Simulation summary

- Sn2CN2O in Pccn, Se on the N site (Se(N)), 1-in-16 replacement: DFT-r2SCAN a 5.486 angstrom, length of lattice vector b 13.77 angstrom, cell parameter along the c axis 5.655 angstrom, mean distance between the dopant and the closest atom 1.849 angstrom, change in cell volume per atom 4.085 %
- SnNbHf2S8 in P2/m: r2SCAN+D3(BJ) a 5.875 angstrom, length of lattice vector b 3.559 angstrom, cell parameter along the c axis 12.52 angstrom
- Cu2CdGeS4 in I-42m, B substituting for Ge, 1 in 4: DFT-r2SCAN a 5.440 angstrom, cell parameter along the c axis 10.34 angstrom, ⟨dNN⟩ (dopant site, 4-fold coordination) 1.960 angstrom, change in cell volume per atom -3.335 %
- chalcopyrite GaCuS2, Li on the Ga site (Li(Ga)), 1-in-8 replacement: DFT-r2SCAN a 5.296 angstrom, cell parameter along the c axis 10.61 angstrom, ⟨dNN⟩ (dopant site, 4-fold coordination) 2.350 angstrom, change in cell volume per atom 0.110 %
- Ga2Se2Te in I4_1md, Sn on the Te site (Sn(Te)), 1-in-8 replacement: DFT-r2SCAN a 7.336 angstrom, cell parameter along the c axis 10.82 angstrom, ⟨dNN⟩ (dopant site, 2-fold coordination) 2.729 angstrom, change in cell volume per atom -0.190 %
- Al4GaFe7 in P-3m1: DFT-PBEsol a 4.043 angstrom, cell parameter along the c axis 10.09 angstrom, ρ 6.610 g/cm³, average nearest-neighbor distance ⟨dNN⟩ 2.428 angstrom, minimum interatomic distance 2.395 angstrom
- CuAgCs2Br6 in I4/mmm: DFT-r2SCAN a 7.503 angstrom, cell parameter along the c axis 11.41 angstrom
- CuBS2 in P2_1: DFT-r2SCAN a 3.921 angstrom, length of lattice vector b 4.744 angstrom, cell parameter along the c axis 6.795 angstrom, ρ 3.641 g/cm³, average nearest-neighbor distance ⟨dNN⟩ 1.921 angstrom, β (conventional cell) 92.23 deg
- Ga4Pd4Y3 in C2/m, Cd on the Ga site (Cd(Ga)), 1-in-12 replacement: DFT-r2SCAN a 8.240 angstrom, length of lattice vector b 14.18 angstrom, cell parameter along the c axis 4.170 angstrom, ⟨dNN⟩ (dopant site, 10-fold coordination) 2.930 angstrom, change in cell volume per atom 1.070 %
- Ti5Ru4Pd in P4/mmm: DFT-r2SCAN a 3.082 angstrom, cell parameter along the c axis 15.41 angstrom, ρ 8.505 g/cm³, average nearest-neighbor distance ⟨dNN⟩ 2.653 angstrom, minimum interatomic distance 2.630 angstrom
- Ni12Co3Fe in P4/mmm, Mn on the Co site (Mn(Co)) (site 1 of 2), 8.33% Mn-doped: DFT-r2SCAN a 3.498 angstrom, cell parameter along the c axis 14.02 angstrom, ⟨dNN⟩ (dopant site, 12-fold coordination) 2.492 angstrom, change in cell volume per atom 0.295 %
- FeTaAs in Pnma, Mo on the Ta site (Mo(Ta)), 1-in-8 replacement: DFT-r2SCAN a 6.238 angstrom, length of lattice vector b 3.723 angstrom, cell parameter along the c axis 7.026 angstrom, ⟨dNN⟩ (dopant site, 11-fold coordination) 2.761 angstrom, change in cell volume per atom -0.475 %
- Mn2TaS6, two-dimensional (2D) nanosheet: DFT-PBEsol a 3.277 angstrom, length of lattice vector b 16.72 angstrom, out-of-plane distance between the outermost atoms 3.017 angstrom
- HfSc2Mg in P4/mmm: DFT-r2SCAN a 3.247 angstrom, cell parameter along the c axis 8.886 angstrom
- Ag4TeO4S in P2_13: DFT-r2SCAN a 8.740 angstrom [lab value: a = 8.626 Å (powder X-ray diffraction)]
- La2Rh4AgSb3 in P-4m2, Ba substituting for La, 1 in 8: DFT-r2SCAN a 4.416 angstrom, cell parameter along the c axis 10.99 angstrom, ⟨dNN⟩ (dopant site, 16-fold coordination) 3.478 angstrom, change in cell volume per atom 0.776 %
- W4TaS9Te in R3m: r2SCAN+rVV10 a 3.236 angstrom, cell parameter along the c axis 93.98 angstrom
- CdPbSe2 in P6_3mc, Al on the Pb site (Al(Pb)), 1-in-8 replacement: DFT-r2SCAN a 4.236 angstrom, cell parameter along the c axis 15.74 angstrom, ⟨dNN⟩ (dopant site, 3-fold coordination) 2.420 angstrom, change in cell volume per atom -0.158 %
- Nb3Ta2Zr in P4/mmm: DFT-r2SCAN a 3.335 angstrom, cell parameter along the c axis 10.15 angstrom
- double perovskite CoFeLa2O6 in R-3: DFT-HSE06 a 5.478 angstrom, cell parameter along the c axis 13.17 angstrom, ρ 7.112 g/cm³, average nearest-neighbor distance ⟨dNN⟩ 2.023 angstrom, minimum interatomic distance 1.914 angstrom
- SnAl3Ga2Ba5 in P-6m2: DFT-r2SCAN a 5.994 angstrom, cell parameter along the c axis 11.18 angstrom
- Al3Ta5 in Fmmm, Sn on the Ta site (Sn(Ta)) (14-fold site), 1-in-20 replacement: DFT-r2SCAN a 9.576 angstrom, length of lattice vector b 9.572 angstrom, cell parameter along the c axis 11.92 angstrom, ⟨dNN⟩ (dopant site, 14-fold coordination) 3.048 angstrom, change in cell volume per atom 0.683 %
- InCd2NaS4 in I-42m: DFT-PBEsol a 6.035 angstrom, cell parameter along the c axis 11.24 angstrom, ρ 3.982 g/cm³, average nearest-neighbor distance ⟨dNN⟩ 2.510 angstrom, average bond length from Na to its 4 closest atoms 2.689 angstrom
- Pt5Pu in Cm: DFT-PBEsol a 9.083 angstrom, length of lattice vector b 5.244 angstrom, cell parameter along the c axis 5.253 angstrom